Calculations on the Ti-Pd-Pt-In compound Ti3Pd2PtIn3 (#189) with DFT-PBEsol yield a density of states within about 0.2 eV of the Fermi level of 0.690 states/eV per atom, a spin polarisation near the Fermi level of -12.75 % and a largest spin moment on one atom of 0.313 μB.
Calculations on Cs2KHS2O8 (C2/m) (on the lattice of Cs2KHSe2O8) with DFT-r2SCAN yield a mean electron effective mass of 0.50 electron masses.
With PET-OMat-S (machine-learned potential), we obtain for Ir2CoNiAl4 (P4mm) an elastic constant C44 of 122.1 GPa, a Poisson's ratio (Hill average) of 0.276, a longitudinal speed of sound in a polycrystal of 5.775 km/s, a transverse speed of sound in a polycrystal of 3.211 km/s and an elastic Debye temperature of 455.0 K.
Calculations on yttrium phosphide (YP5) (#11) (+1% axial strain in the [100] direction) with DFT-PBEsol yield an energy relative to the unstrained cell of 0.486 meV/atom and a uniaxial stress, positive in tension of 0.860 GPa.
Calculations on the Pd-Cu-Sn compound Pd2CuSn4 (#166) (biaxially strained by +3% in the (11-20) plane, cell otherwise fixed) with WC yield a density of states within about 0.2 eV of the Fermi level of 0.406 states/eV per atom, an energy relative to the unstrained cell of 22.95 meV/atom and a mean in-plane stress, positive in tension of 5.311 GPa.
Calculations on barium gold fluoride (BaAuF5) (#2) with rVV10 (remark: doubtful: it includes the strain energy of another functional's geometry) yield a formation energy of -2.36 eV per atom.
With PET-OMat-S (machine-learned potential), we obtain for Y2RuZnC (P4/mmm) a shear modulus (Hill average) of 56.99 GPa, a Young's modulus (Hill average) of 144.9 GPa, an elastic constant C11 of 202.7 GPa, an elastic constant C12 of 24.74 GPa, an elastic constant C13 of 45.57 GPa and an elastic constant C33 of 353.2 GPa.
Calculations on C10H12As2 (#2) with PET-OMat-S+D3(BJ) (machine-learned potential) (remark: without LO-TO splitting) yield a highest zone-center phonon frequency of 3112 cm⁻¹.
With DFT-r2SCAN, we obtain for the Fe-Co-Pt compound Fe10CoPt (#2) a density of 9.336 g/cm³, a mean distance to the nearest neighbour of 2.466 Å, a lattice constant a of 4.797 Å, a lattice constant b of 5.776 Å, a lattice constant c of 6.288 Å and a mean distance from the Pt site to its 8 nearest neighbours of 2.546 Å.
Calculations on BaSrSeTe (#160) with DFT-HSE06 yield a lattice constant a of 4.701 Å, a lattice constant c of 23.14 Å, a density of 4.853 g/cm³ and a mean distance to the nearest neighbour of 3.272 Å.
Calculations on the Pd-Al compound Pd7Al3 (#12) ((010) in-plane biaxial strain of -2.4%) with DFT-PBEsol yield a density of states within about 0.2 eV of the Fermi level of 0.307 states/eV per atom, an energy relative to the unstrained cell of 12.44 meV/atom and a mean in-plane stress, positive in tension of -6.146 GPa.
Calculations on gadolinium nickel germanide (GdNi2Ge2) (#139) with DFT-PBEsol yield a density of states within about 0.2 eV of the Fermi level of 0.718 states/eV per atom, a spin polarisation near the Fermi level of -13.20 % and a largest spin moment on one atom of 6.810 μB.
With PET-OMat-S (machine-learned potential), we obtain for the Al-Ir-Cu compound AlIr2Cu21 (#10) a lowest optical phonon at the zone centre (negative if imaginary) of 46.34 cm⁻¹.
With B3LYP, we obtain for cubic antiperovskite Ca3GeO (Pm-3m) (at 3 GPa) a computed smallest direct gap of 0.956 eV and a median energy of the optical transitions of 3.578 eV. In experiments on Ca3GeO (Imma) at ambient pressure, the band gap is 0.8 eV (powder, diffuse reflectance).
Calculations on lanthanum palladium platinum germanide (LaPdPtGe2) (#119) with DFT-r2SCAN yield a density of states within about 0.2 eV of the Fermi level of 0.559 states/eV per atom.
Calculations on barium copper cadmium oxide (Ba2Cu2Cd2O5) (#12) with DFT-HSE06 yield a computed band gap of 1.72 eV.
With DFT-HSE06, we obtain for calcium zirconium oxide (Ca4Zr3O10) (#139) a computed band gap of 4.72 eV.
Calculations on barium manganese oxide (BaMn3O4) (#65) with DFT-r2SCAN yield a formation energy of -2.04 eV per atom.
Calculations on G-phase MnAl12 ((001) in-plane biaxial strain of +0.75%) with LAK yield a density of states within about 0.4 eV of the Fermi level of 0.261 states/eV per atom.
With vdW-DF-cx, we obtain for TaAg5Zn4 (P4/mmm) a density of states within about 0.2 eV of the Fermi level of 0.382 states/eV per atom.
Calculations on C6H11NO5 (P1) with HSE06+D3(BJ) yield a computed band gap of 6.62 eV.
Calculations on Np (#129) with CHGNet 0.3.0 (machine-learned potential) (remark: doubtful: it relaxed to a cell whose proportions differ from the given one's by over 8%) yield a volume of 18.5 Å³ per atom. In the lab, Np (Pnma) shows a volume of 19.22 Å³/atom (diffraction).
Calculations on titanium cobalt boride (TiCo2B4) (#71) with DFT-PBEsol yield a formation energy of -0.69 eV per atom.
Calculations on NaAlSiO4 (I-4) with DFT-PBEsol yield a volume of 13.5 Å³ per atom. Measurements on NaAlSiO4 (P32) find a volume of 13.44 Å³/atom (300 K, diffraction).